{"formula": "Fe0.25In1.75O3", "sg": "R-3c", "case": "random alloy", "xc": "r²SCAN+U", "energy of mixing [meV per atom]": 18.7, "interaction parameter Ω [eV per shared site]": 0.429, "mass density [g/cm3]": 7.02, "relative excess volume V^E/V_Vegard [%]": 0.2}
{"formula": "zirconium triiodide", "sg": "P63/mcm, hexagonal", "xc": "r²SCAN+rVV10", "volume per atom [A^3/atom]": 37.8, "lab value": "volume 37.78 Å³/atom (diffraction)"}